Calculated properties

tetragonal strontium molybdate(VI); GGA-PBE; electronic permittivity: 3.56
Er-211 (Pnma, no. 62); revPBE; volume: 14.0 Å³/atom [expt.: volume = 13.53 Å³/atom (diffraction)]
KInSe2 (C2/c, no. 15); r2SCAN meta-GGA; cohesive energy: 3.19 eV per atom
beta-Ti3Au (Pm-3n, no. 223); HSE06 hybrid DFT (remark: in a magnetic state that probably isn't this functional's lowest, since another run in it finds one of lower formation energy); volume: 16.4 Å³/atom [expt.: volume = 16.54 Å³/atom (diffraction)]
calomel (mercury monochloride); r²SCANh; volume: 28.4 Å³/atom [expt.: volume = 27.35 Å³/atom (diffraction)]
Sr4V2O4(Se2O5)(SeO3)4 (Fdd2, no. 43); HSE06+D3; lattice constant a: 12.065 Å; lattice constant b: 24.966 Å; lattice constant c: 12.661 Å [expt.: a = 12.158, b = 25.161 Å (single crystal, 296 K, single-crystal X-ray diffraction, on the paper's own axes)]
ferberite (ferrous tungstate) (P2/c, no. 13); PBE0; calculated band gap: 3.17 eV
C14 ScFe2 (P6_3/mmc, no. 194); r²SCAN+rVV10; spin moment of Sc: 0.72 μB; spin moment of Fe: 2.46 μB
scheelite SrWO4 (I41/a); optB86b-vdW (remark: without LO-TO splitting); highest zone-center phonon: 910 cm-1 [expt.: highest zone-centre phonon = 921 cm⁻¹ (room-temperature Raman scattering)]
α-chromium sesquioxide; BEEF-vdW; volume: 9.9 Å³/atom [expt.: volume = 9.66 Å³/atom (diffraction)]
wurtzite gallium mononitride (P6_3mc, no. 186); PET-MAD (a learned potential that was trained on r²SCAN), at its own relaxed structure and not DFT's; volume: 11.4 Å³/atom [expt.: volume = 11.52 Å³/atom (diffraction)]
A15 Nb3Ir; rVV10; magnetic moment: 0.00 μB/atom
Na2ZnGe2S6 (Cc, no. 9); PBE0; volume: 23.9 Å³/atom [expt.: volume = 22.68 Å³/atom (293 K, diffraction)]
NiWO4 (P2/c); PBE+U; electronic permittivity: 5.21
fluorite-type strontium dichloride (Fm-3m, no. 225); optB86b-vdW; TO phonon at Γ: 144 cm⁻¹ [expt.: zone-centre TO phonon = 148 cm⁻¹ (fluorite, 298 K)]
SrCu2O2 (I4_1/amd, no. 141); GGA-PBEsol; formation energy: -1.40 eV/atom
strontium metatantalate (Pnma, no. 62); r2SCAN meta-GGA; lattice constant a: 11.044 Å; lattice constant b: 7.638 Å; lattice constant c: 5.625 Å [expt.: a = 11.013, b = 7.632, c = 5.621 Å (diffraction, on the paper's own axes)]
alpha-dilithium oxide; AM05; isotropic shear modulus: 69.3 GPa; isotropic Young's modulus: 161 GPa; isotropic Poisson's ratio: 0.163; elastic constant C11: 204 GPa; elastic constant C12: 17.7 GPa; elastic constant C13: 17.7 GPa [expt.: Young's modulus = 140 GPa (ceramic), C11 = 216 GPa, C12 = 25 GPa]
beryllium (P6_3/mmc, no. 194); optB88-vdW; bulk modulus: 121 GPa [expt.: bulk modulus = 115.7 GPa (hexagonal, single crystal, 200 K, Reuss value from single-crystal elastic constants)]
palladium monohydride (Fm-3m, no. 225); DFT-LDA; bulk modulus: 220 GPa [expt.: bulk modulus = 130 GPa (298 K, DAC XRD compression)]
PtTe (R-3m); BLYP; longitudinal speed of sound: 2.13 km/s; transverse speed of sound: 1.15 km/s; Debye temperature: 112 K
BaCuSeF (P4/nmm, no. 129); BLYP; calculated least direct gap: 1.22 eV [expt.: band gap = 3.0 eV (P4/nmm, 298 K, bulk, undoped)]
uvarovite (Ca3Cr2Si3O12); r²SCAN+U; formation energy: -3.15 eV/atom [expt.: formation enthalpy = -3.1272 eV/atom (uvarovite, 298 K)]
calcium tantalum oxynitride (Pmc2_1, no. 26), using the r²SCAN-relaxed structure; r²SCAN0; calculated least direct gap: 3.67 eV [expt.: CaTaO2N (Pnma): optical gap = 2.48 eV (powder, 298 K, approximate absorption onset, UV-Vis reflectance)]